Calculated properties

Task: estimate the PET-MAD-S 1.6 (machine-learned potential) result for GaAlBSb3 in C2221.
Answer: volume 24.9 Å³ per atom

Task: estimate the SevenNet-l3i5 (machine-learned potential) result for MnCuGdGe2 in I-4m2 (-1.2% biaxial strain in the (100) plane).
Answer: volume 17.3 Å³ per atom

Task: estimate the PBEsol result for GaBNP in P3m1.
Answer: volume 11.7 Å³ per atom

Task: estimate the PET-MAD-S 1.6 (machine-learned potential) result for NaKSe6At2 in R3.
Answer: volume 40.0 Å³ per atom

Q: What does optPBE-vdW give for SnIn2Cu6Rh3 in C2/m?
A: The volume is 14.9 Å³ per atom.

Task: estimate the PET-MAD-S 1.6 (machine-learned potential) result for V2W2CN3 in Pm.
Answer: volume 9.5 Å³ per atom

Task: estimate the r2SCAN result for AlIn7Sb8 in F-43m.
Answer: volume 34.4 Å³ per atom

Task: estimate the HISS result for CaCuIn2 in Cmcm (at 0.5 GPa).
Answer: volume 22.2 Å³ per atom
In the lab, CaCuIn2 (Cmcm) at ambient pressure shows a volume of 22.09 Å³/atom (diffraction).

Task: estimate the MS2 result for PdTiGe in P-62m (+1% uniaxial strain along [11-20]).
Answer: volume 15.4 Å³ per atom
When unstrained PdTiGe (P-62m) is measured, the volume is 15.52 Å³/atom (293 K, diffraction).

Q: What does BEEF-vdW give for KBrF2 in P63/mmc?
A: The volume is 26.0 Å³ per atom.

Q: What does r2SCAN+rVV10 give for ZrHf3N4 in Pmm2?
A: The volume is 11.6 Å³ per atom.

Q: What does LDA give for Al2CO in I-42d?
A: The volume is 11.0 Å³ per atom.